DFT results

| formula | space group | system | theory | remark | result | measured |
|---|---|---|---|---|---|---|
| PbSnO3 | R32 | - | DFT (PBEsol) | doubtful: it includes the strain energy of another functional's geometry | formation energy -1.45 eV/atom | - |
| orthorhombic NbW | Cmmm | -1.5% uniaxial strain along [010] | DFT (PBEsol) | - | lowest optical phonon at the zone centre (negative if imaginary) 163.1 cm⁻¹ | - |
| Cu3AsS4 | Pmn21 | +1.5% biaxial strain in the (001) plane | PBE+D3(BJ) | - | volume 18.5 Å³/atom | unstrained Cu3AsS4 (Pmn21): volume 18.37 Å³/atom (diffraction) |
| Mg3ZnO4 | P4/mmm | -1.5% uniaxial strain along [001] | DFT-LDA | - | mean transverse strain 0.412 % | - |
| orthorhombic barium orthoplumbate (Ba2PbO4) | Pbam | - | RPBE | - | mean electron effective mass 0.46 m_e | - |
| Ba2SnTiO6 | Fm-3m | - | AM05 | - | formation energy -2.76 eV/atom | - |
| orthorhombic HInO2 | Pmn21 | +3% uniaxial strain along [001] | DFT (PBEsol) | - | longest distance from O to its first shell of neighbours 1.432 Å; mean transverse strain -0.825 % | - |
| Na2NiTiO4 | P2/m | +1.5% biaxial strain in the (100) plane | r2SCAN meta-GGA | - | calculated band gap 1.77 eV | - |
| monoclinic ordered Sn1.5Ge0.5SiN4 | Pm | +1.6% biaxial strain in the (010) plane | DFT (PBE) | - | lattice constant a 8.499 Å; lattice constant b 3.182 Å; lattice constant c 8.566 Å; density 4.918 g/cm³; mean distance to the nearest neighbour 1.858 Å; shortest distance from Si to its first shell of neighbours 1.742 Å | - |
| rock-salt ytterbium monoselenide | Fm-3m | - | TPSS | - | volume 25.5 Å³/atom | volume 26.09 Å³/atom (diffraction) |
| LaLi2Al3 | P6/mmm | - | DFT (PBE) | - | calculated band gap 0.00 eV | - |
| rhombohedral ordered Sc0.5Al0.5N | R-3m | +3% uniaxial strain along [11-20], other dimensions held | AM05 | doubtful | mean electron effective mass 0.36 m_e | - |
| tetragonal silicon dioxide (SiO2) | I4/mmm | -2% uniaxial strain along [100] | r2SCAN meta-GGA | - | calculated smallest direct gap 6.069 eV | unstrained SiO2 (P42/mnm): optical gap 8.75 eV (single crystal, 290 K, optical absorption threshold) |
| hexagonal HfN2Nb | P-6m2 | - | SevenNet-0 (machine-learned potential) | without LO-TO splitting | highest zone-center phonon frequency 604 cm-1 | - |
| MgIn3 | Cmmm | - | revTPSS | - | calculated band gap 0.00 eV | - |
| hcp elemental silver | P63/mmc | +1% uniaxial strain along [0001], other dimensions held | DFT (PBE) | - | calculated band gap 0.00 eV | unstrained Ag (Fm-3m): band gap 0 eV (a metal, no gap) |